At the DFT-LDA level, fcc In shows a volume of 25.1 Å³ per atom. When In (I4/mmm) is measured, the volume is 26.02 Å³/atom (diffraction).
At the PBE+D3(BJ) level, Al₄PN₃ (P4̄3m) shows a volume of 12.6 Å³ per atom.
At the r2SCAN meta-GGA level, CaRuO3 (I4/mcm) shows a volume of 11.5 Å³ per atom. Experimentally, CaRuO3 (Pnma) has a volume of 11.29 Å³/atom (diffraction).
According to MACE-MPA-0 (machine-learned potential), Pb₄SSeTe₂ (C2/m) has a volume of 32.0 Å³ per atom.
According to DFT (PBE), ReMoO₆ (P4/mmm) (under biaxial strain of +2.4% in the (001) plane) has a volume of 14.3 Å³ per atom.
According to DFT (PBE), willemite-II Si₃N₄ has a volume of 9.8 Å³ per atom. As measured, Si3N4 (P63/m) has a volume of 10.40 Å³/atom (295 K, diffraction).
At the r2SCAN meta-GGA level, zinc-blende CdTe (uniaxially strained by -2.4% along [111]) shows a volume of 34.9 Å³ per atom. Measurements on unstrained CdTe (F-43m) find a volume of 34.01 Å³/atom (diffraction).
According to DFT (PBE), PtPd₂Ni₃Si₃ (Pm) has a volume of 13.2 Å³ per atom.